Simulation summary

When zincblende HgSe [F-43m] ((001)-plane biaxial strain: +3%) is calculated with DFT-r2SCAN (remark: without LO-TO splitting), the highest zone-center phonon is 115 cm⁻¹. In the lab, unstrained HgSe (F-43m) shows a highest zone-centre phonon of 133 cm⁻¹ (90 K, Raman scattering).